First-principles data

Pt6FeMn (I4/mmm); r2SCAN (remark: doubtful: it includes the strain energy of another functional's geometry); formation energy -0.4 eV/atom
WSiC2 (P-4m2); LDA; density of states within about 0.2 eV of the Fermi level 0.656 states/eV per atom; mean Fermi velocity 4.161 10⁵ m/s
SnAu4Sb (R3), at 4 gigapascals; LAK; density of states within about 0.2 eV of the Fermi level 0.348 states/eV per atom
Ni2Pt (I4/mmm), uniaxial strain ∥ [110]: +0.8%; PET-OMat-S (machine-learned potential); energy relative to the unstrained cell 0.484 meV/atom; uniaxial stress, positive in tension 1.511 GPa
Na3As-type trirubidium arsenide, (0001) biaxial strain, ε = -2%; PBE; volume 43 Å³/atom
Cu2MnLiF7 (P-1); PBE+U; magnetic moment 0.0 μB/atom
Al2In2AsSb3 (Pmm2), (100) biaxial strain, ε = +1.6%; PBE (remark: without LO-TO splitting); highest zone-center phonon 312 cm-1
Hf2SnGeO8 (Immm), at 10 GPa; MACE-MPA-0 (machine-learned potential); lowest optical phonon at the zone centre (negative if imaginary) 35.65 cm⁻¹
C40 chromium disilicide; PBEsol; lowest optical phonon at the zone centre (negative if imaginary) 205.4 cm⁻¹
SiGa (F-43m); LDA; formation energy 0.3 eV/atom
ZnMg2O3 (P-3m1), uniaxial strain ∥ [0001]: -1.6%; r2SCAN; volume 9 Å³/atom
Sn4SSe3 (Pm); rev-vdW-DF2; mean distance from the Sn site to its 3 nearest neighbours 2.781 Å
WO3 (Pm-3m), +1.6% biaxial strain in the (110) plane, other dimensions held; LDA (remark: doubtful); shortest distance from W to its first shell of neighbours 1.897 Å; longest distance from W to its first shell of neighbours 1.912 Å
Ta2ZrC3 (P-3m1); PBEsol; density of states within about 0.4 eV of the Fermi level 0.280 states/eV per atom
FeNi (Pm-3m); PET-OMat-S (machine-learned potential); volume 11 Å³/atom [experiment: FeNi (P4/mmm): volume = 11.49 Å³/atom (diffraction)]
Zn3CdS3Se (R3m), -1.5% [0001] uniaxial strain, lateral dimensions fixed; PBEsol (remark: without LO-TO splitting); highest zone-center phonon 312 cm-1
CdZnO2 (P3m1); WC; calculated band gap 0.0 eV
VWO4 (Cmmm); PBE; density of states within about 0.2 eV of the Fermi level 0.442 states/eV per atom; spin polarisation near the Fermi level 58.89 %; largest spin moment on one atom 1.674 μB
SnMo3S8 (P-6m2); rev-vdW-DF2; density of states within about 0.4 eV of the Fermi level 0.090 states/eV per atom
InScN2 (P-3m1); WC; calculated band gap 0.7 eV
CuAu-I-type Ga2SbAs, +1.6% equibiaxial strain in (110), other strain components zero; SCAN; energy relative to the unstrained cell 6.791 meV/atom; mean in-plane stress, positive in tension 2.074 GPa
ZnHgCl4, 2D sheet, uniaxial strain εyy = +3%, y in-plane and ⊥ shortest lattice vector; HSE06@PBE; electron affinity 4.6 eV
6H-SiC (P63mc), +0.5% uniaxial strain along [11-20]; WC (remark: doubtful: the k-points may have missed a band edge, or a crossing of bands); electron effective mass 0.50 m_e [experiment: unstrained SiC (6H, P63mc): electron mass = 0.61 m_e]
Ga3P2As (P3m1), uniaxial strain ∥ [0001]: +1.5%; r2SCAN; calculated smallest direct gap 1.835 eV
SnGeO4 (Cmmm), +1% equibiaxial strain in (001), other strain components zero; rigid-ion Morse (force field); energy relative to the unstrained cell 3.709 meV/atom; mean in-plane stress, positive in tension 5.429 GPa
AuCo2 (P63/mmc), at 6 gigapascals; LDA; magnetic moment 1.2 μB/atom
titanium(IV) oxide (Fd-3m); RPBE; volume 25 Å³/atom [experiment: TiO2 (P42/mnm): volume = 10.41 Å³/atom (diffraction)]
MgF2 (Pa-3); revPBE+D3(BJ); volume 11 Å³/atom [experiment: MgF2 (P42/mnm): volume = 10.73 Å³/atom (diffraction)]
SnHfSi2O8 (Immm); PBE; hole mass (harmonic mean over directions) 1.607 m_e
WHfO5 (Pmn21), at 16 gigapascals; PBE; volume 13 Å³/atom
CoRuTaTi (Pmmm), cell parameters taken from TiTaRuAl; LDA; magnetic moment 0.3 μB/atom
SbGaAs2 (P-4m2); HSEsol; calculated band gap 0.0 eV